RbMgAs (P4/nmm), start: r²SCAN by G₀W₀@r2SCAN → lowest direct QP gap from one-shot GW starting from r2SCAN 2.78 eV, ΔEg (direct minus fundamental, G0W0 from r²SCAN) 0.10 eV
Zn2Mo3O8 (P6_3mc), start: r²SCAN by G₀W₀@r2SCAN → lowest direct QP gap from one-shot GW starting from r2SCAN 2.94 eV, ΔEg (direct minus fundamental, G0W0 from r²SCAN) 0.00 eV [experimental value: smallest direct gap 1.9 eV (single crystal, photoelectrochemical photocurrent spectrum)]
BiO2 (C2/c), start: r²SCAN by G₀W₀@r2SCAN → lowest direct QP gap from one-shot GW starting from r2SCAN 2.62 eV, ΔEg (direct minus fundamental, G0W0 from r²SCAN) 0.09 eV [experimental value: optical gap 2.0 eV (at an unstated temperature)]
MgBe2N2 (P-3m1), start: r²SCAN by G₀W₀@r2SCAN → lowest direct QP gap from one-shot GW starting from r2SCAN 7.38 eV, ΔEg (direct minus fundamental, G0W0 from r²SCAN) 1.16 eV
AgBO2 (Cc), start: r²SCAN by G₀W₀@r2SCAN → lowest direct QP gap from one-shot GW starting from r2SCAN 3.48 eV, ΔEg (direct minus fundamental, G0W0 from r²SCAN) 0.07 eV
ordered WTeSe0.5S0.5 (P2_1/c), start: r²SCAN by G₀W₀@r2SCAN → lowest direct QP gap from one-shot GW starting from r2SCAN 1.38 eV, ΔEg (direct minus fundamental, G0W0 from r²SCAN) 0.19 eV
CdAlBS4 (I-4) by G₀W₀@r2SCAN → lowest direct QP gap from one-shot GW starting from r2SCAN 4.31 eV, ΔEg (direct minus fundamental, G0W0 from r²SCAN) 0.19 eV
Zn8(NH2)3(OH)2F11 (P1), start: r²SCAN by G₀W₀@r2SCAN → lowest direct QP gap from one-shot GW starting from r2SCAN 6.74 eV, ΔEg (direct minus fundamental, G0W0 from r²SCAN) 0.12 eV
Pt3Se2S4 (P3m1), start: r²SCAN by G₀W₀@r2SCAN → lowest direct QP gap from one-shot GW starting from r2SCAN 1.17 eV, ΔEg (direct minus fundamental, G0W0 from r²SCAN) 0.38 eV
rocksaline MgMoN2, start: r²SCAN by G₀W₀@r2SCAN → lowest direct QP gap from one-shot GW starting from r2SCAN 2.24 eV, ΔEg (direct minus fundamental, G0W0 from r²SCAN) 0.95 eV
rutile GeO2 (P42/mnm), start: r²SCAN by G₀W₀@r2SCAN → lowest direct QP gap from one-shot GW starting from r2SCAN 4.50 eV, ΔEg (direct minus fundamental, G0W0 from r²SCAN) 0.00 eV [experimental value: band gap 4.6 eV (rutile, single crystal, spectroscopic ellipsometry)]
orthorhombic GeSe, start: r²SCAN by G₀W₀@r2SCAN → lowest direct QP gap from one-shot GW starting from r2SCAN 1.50 eV, ΔEg (direct minus fundamental, G0W0 from r²SCAN) 0.31 eV [experimental value: smallest direct gap 1.21 eV (orthorhombic layered, 300 K, photoreflectance)]
IrAsTe (P2_13), start: r²SCAN by G₀W₀@r2SCAN → lowest direct QP gap from one-shot GW starting from r2SCAN 1.91 eV, ΔEg (direct minus fundamental, G0W0 from r²SCAN) 0.63 eV
SbB3N3Br3 (Pmn2_1), start: r²SCAN by G₀W₀@r2SCAN → lowest direct QP gap from one-shot GW starting from r2SCAN 4.20 eV, ΔEg (direct minus fundamental, G0W0 from r²SCAN) 0.00 eV
wurtzite BeSe (P63mc), start: r²SCAN by G₀W₀@r2SCAN → lowest direct QP gap from one-shot GW starting from r2SCAN 5.72 eV, ΔEg (direct minus fundamental, G0W0 from r²SCAN) 0.89 eV [experimental value: BeSe (zincblende, F-43m): smallest direct gap 5.5 eV (direct gap at zone centre)]
BaCdHfTe4 (Ama2), start: r²SCAN by G₀W₀@r2SCAN → lowest direct QP gap from one-shot GW starting from r2SCAN 3.16 eV, ΔEg (direct minus fundamental, G0W0 from r²SCAN) 0.04 eV
ordered In0.5Ga0.5N (P-4m2), start: r²SCAN by G₀W₀@r2SCAN → lowest direct QP gap from one-shot GW starting from r2SCAN 1.10 eV, ΔEg (direct minus fundamental, G0W0 from r²SCAN) 0.00 eV [experimental value: In0.5Ga0.5N (alloy, wurtzite, P63mc): band gap 1.75 eV (film, 295 K, optical absorption)]
ZnH4As2O8 (I-42d) by G₀W₀@r2SCAN → lowest direct QP gap from one-shot GW starting from r2SCAN 7.27 eV, ΔEg (direct minus fundamental, G0W0 from r²SCAN) 0.04 eV
Al3AsS3 (Pmn2_1), start: r²SCAN by G₀W₀@r2SCAN → lowest direct QP gap from one-shot GW starting from r2SCAN 3.02 eV, ΔEg (direct minus fundamental, G0W0 from r²SCAN) 0.00 eV
BeWO4 (F-43m) by G₀W₀@r2SCAN → lowest direct QP gap from one-shot GW starting from r2SCAN 7.95 eV, ΔEg (direct minus fundamental, G0W0 from r²SCAN) 0.00 eV
In2AlAs3 (Cmc2_1), start: r²SCAN by G₀W₀@r2SCAN → lowest direct QP gap from one-shot GW starting from r2SCAN 1.39 eV, ΔEg (direct minus fundamental, G0W0 from r²SCAN) 0.00 eV
Ti(SO4)(OH)2 (P-1) by G₀W₀@r2SCAN → lowest direct QP gap from one-shot GW starting from r2SCAN 5.89 eV, ΔEg (direct minus fundamental, G0W0 from r²SCAN) 0.06 eV
ZnH2 (I-42d) by G₀W₀@r2SCAN → lowest direct QP gap from one-shot GW starting from r2SCAN 6.62 eV, ΔEg (direct minus fundamental, G0W0 from r²SCAN) 1.06 eV
HfCl2 (P6_3/mmc), start: r²SCAN by G₀W₀@r2SCAN → lowest direct QP gap from one-shot GW starting from r2SCAN 2.41 eV, ΔEg (direct minus fundamental, G0W0 from r²SCAN) 0.90 eV
GeSi4H2 (P-3m1), start: r²SCAN by G₀W₀@r2SCAN → lowest direct QP gap from one-shot GW starting from r2SCAN 1.82 eV, ΔEg (direct minus fundamental, G0W0 from r²SCAN) 0.17 eV
B3As2P (Cmc21), start: r²SCAN by G₀W₀@r2SCAN → lowest direct QP gap from one-shot GW starting from r2SCAN 1.95 eV, ΔEg (direct minus fundamental, G0W0 from r²SCAN) 0.03 eV
Hf3Zr5O15 (P1), start: r²SCAN by G₀W₀@r2SCAN → lowest direct QP gap from one-shot GW starting from r2SCAN 2.20 eV, ΔEg (direct minus fundamental, G0W0 from r²SCAN) 0.12 eV
Zn2(CO3)(OH)2 (P2_1/c), start: r²SCAN by G₀W₀@r2SCAN → lowest direct QP gap from one-shot GW starting from r2SCAN 6.56 eV, ΔEg (direct minus fundamental, G0W0 from r²SCAN) 0.02 eV
ordered Mg0.5Zn0.5SiN2 (Pc), start: r²SCAN by G₀W₀@r2SCAN → lowest direct QP gap from one-shot GW starting from r2SCAN 6.03 eV, ΔEg (direct minus fundamental, G0W0 from r²SCAN) 0.54 eV
Li4GaAl3Te4Se4 (P1), start: r²SCAN by G₀W₀@r2SCAN → lowest direct QP gap from one-shot GW starting from r2SCAN 3.83 eV, ΔEg (direct minus fundamental, G0W0 from r²SCAN) 0.20 eV
Rb2LiAlAs2 (Ibam), start: r²SCAN by G₀W₀@r2SCAN → lowest direct QP gap from one-shot GW starting from r2SCAN 3.08 eV, ΔEg (direct minus fundamental, G0W0 from r²SCAN) 0.13 eV
Rb3Mg3CH3Br8 (Ama2), start: r²SCAN by G₀W₀@r2SCAN → lowest direct QP gap from one-shot GW starting from r2SCAN 6.33 eV, ΔEg (direct minus fundamental, G0W0 from r²SCAN) 0.00 eV